At the LDA level, orthorhombic SiO2 (C222_1) shows a lattice parameter along the a axis of 4.913 angstrom, a b-axis lattice constant of 8.847 angstrom, a c of 8.146 angstrom, a density of 2.254 g/cm3, an average nearest-neighbour interatomic distance of 1.607 angstrom and a smallest separation between any silicon atom and another atom of 1.602 angstrom. When it is measured, a = 5.034, b = 8.755, c = 8.212 Å (diffraction, on the paper's own axes) and the density is 2.26 g/cm³ (α-tridymite, natural mineral). At the MACE-MPA-0+D3(BJ) (machine-learned potential) level, orthorhombic CSiO4 (Imm2) shows an average volume per atom of 12.6 Å³/atom. At the PBE level, orthorhombic Ga2InAs3 (Imm2) (remark: doubtful) shows a Hill shear modulus of 33.21 GPa, an E_Hill of 83.15 GPa, a Poisson's ratio (Hill) of 0.252, an empirically predicted hardness H_V of 5.015 GPa, a longitudinal wave velocity of the polycrystalline aggregate of 4.398 km s⁻¹ and a speed of sound (shear waves, polycrystal) of 2.534 km s⁻¹. At the PBE+U level, spiroffite-type Co2Te3O8 shows a heat of formation of -1.49 eV/atom. Experiment gives it a formation enthalpy of -1.207 eV/atom (powder, 298.15 K, acid-solution calorimetry in 5 N HCl). At the revTPSS level, orthorhombic SnMnLiO4 (Pmc2_1) (ferromagnetic (001) planes stacked antiferromagnetically) (remark: doubtful: it includes the strain energy of another functional's geometry) shows an energy relative to the FM-initialized state of 9.86 meV per Mn atom. At the PBEsol level, trigonal In3CuNi (P3m1) shows a DOS within ~0.2 eV of E_F of 0.224 states/eV per atom. At the MACE-MPA-0 (machine-learned potential) level, trigonal Al3Ga3P5As (P3m1) shows a heat of formation of -0.51 eV/atom. At the HSE06 level, orthorhombic CrLiNaO4 (Cmcm) (strained +2.25% in shear between [001] and [100]) shows a theoretical minimum direct band gap of 4.028 eV. At the PBE level, LaLuSi2O7 (C2) (remark: doubtful) shows a directionally averaged hole effective mass (harmonic mean) of 1.937 m₀. At the PET-OMat-S (machine-learned potential) level, CsCl-type RhZn (remark: without LO-TO splitting) shows a highest Γ-point phonon frequency of 216 cm-1. According to PBE0@PBE, NaAgCl2 (P4/mmm) (+1.6% biaxial strain in the (110) plane) has a theoretical E_g of 3.55 eV. At the PBE level, MnNiTi2O6 (R3) shows a lattice parameter along the a axis of 5.096 angstrom, a c of 14.08 angstrom, a density of 4.804 g/cm3, an average nearest-neighbour interatomic distance of 1.924 angstrom, a minimum distance from Ni to its nearest neighbors of 2.074 angstrom and a longest Ni bond length in the first coordination shell of 2.121 angstrom. At the PBE level, monoclinic CuAu2Pd2Co (Pm) (+1% (001) biaxial strain) shows an average volume per atom of 15.3 Å³/atom. According to PBEsol, tetragonal TaYO4 (P-4m2) (under 6 GPa) has an average volume per atom of 10.9 Å³/atom. Experiment gives TaYO4 (P2/c) at ambient pressure a volume of 12.22 Å³/atom (diffraction). According to HSEsol, hexagonal WSSe (P-6m2) has a theoretical minimum direct band gap of 1.498 eV. In experiments on WSSe (alloy, P63/mmc), the optical gap is 1.77 eV (1 layer, micro-photoluminescence peak). According to revPBE, monoclinic WS3 (P2_1/c) (remark: doubtful: it includes the strain energy of another functional's geometry) has a heat of formation of -0.25 eV/atom. At the PBEsol level, tetragonal Bi2MnCd (P4/nmm) shows an average volume per atom of 23.7 Å³/atom. At the PBEsol level, orthorhombic AlCuAg2 (Pmm2) shows a DOS within ~0.2 eV of E_F of 0.315 states/eV per atom. At the PBE level, monoclinic Sn3HfO8 (P2/m) shows a theoretical E_g of 1.45 eV. At the r²SCAN+D3(BJ) level, trigonal InB2N2Sb (P3m1) shows a DOS within ~0.2 eV of E_F of 0.122 states/eV per atom. According to LDA, orthorhombic Sr2SBr2 (Ibam) (remark: doubtful: it relaxed to a cell whose proportions differ from the given one's by over 8%) has an electron effective mass of 0.33 m₀. At the PBE level, monoclinic PbSnSi (Cm) (in the unit cell of SnGeSi) (remark: doubtful) shows a DOS within ~0.2 eV of E_F of 0.051 states/eV per atom. According to SevenNet-l3i5 (machine-learned potential), Sr2RuSnO6 (C2/m) (+2% uniaxial strain along [001]) has a strain energy of 3.073 meV atom⁻¹ and a σ_uniaxial (tensile > 0) of 3.772 GPa. At the MACE-MPA-0+D3(BJ) (machine-learned potential) level, Mg5Zn3Se8 (R3m) shows a bulk modulus B of 74 GPa. At the PBEsol level, tetragonal Cu8NiSb3 (I-4m2) (-1% [001] uniaxial strain) shows an average volume per atom of 13.9 Å³/atom. At the SevenNet-l3i5 (machine-learned potential) level, rhombohedral GaInAl3N5 (R3m) shows a C44 of 92.56 GPa, a Poisson's ratio (Hill) of 0.303, a longitudinal wave velocity of the polycrystalline aggregate of 8.136 km s⁻¹, a speed of sound (shear waves, polycrystal) of 4.321 km s⁻¹ and a Debye temperature Θ_D from the average sound velocity of 676.5 K. At the PET-MAD-S 1.6 (machine-learned potential) level, orthorhombic MgSnCd2O4 (Pmm2) (-1.6% (001) biaxial strain) shows an average volume per atom of 15.5 Å³/atom. According to revPBE+D3, tetragonal ordered Mg0.75Zn0.25O (P4/mmm) (remark: doubtful: it includes the strain energy of another functional's geometry) has a relative energy vs. the C2/m polymorph of 2.20 meV atom⁻¹. According to MACE-MPA-0 (machine-learned potential), rocksalt PbSe (Fm-3m) (NaCl-type starting structure) (remark: doubtful: it includes the strain energy of another functional's geometry) has a heat of formation of -0.57 eV/atom. As measured, it has a formation enthalpy of -24.6 kcal/mol (298 K). At the PET-OMat-S (machine-learned potential) level, tetragonal TaK2SbO6 (P4/mmm) shows a lowest q = 0 optical phonon frequency ν_opt (minus sign if imaginary) of 18.50 cm-1. At the PET-OMat-S (machine-learned potential) level, monoclinic ordered Sc0.8In0.2N (C2/m) shows an average volume per atom of 11.8 Å³/atom. According to PBE+D3(BJ), Bi2SeTe2 (R-3m) (remark: doubtful: the gap is so narrow that the bands may be crossed or inverted) has a theoretical minimum direct band gap of 0.046 eV. When Bi2SeTe2 (R-3m) is measured, the band gap is 0.3 eV (kawazulite, rhombohedral tetradymite-type, single crystal, 295 K, infrared reflectance with Kramers-Kronig analysis).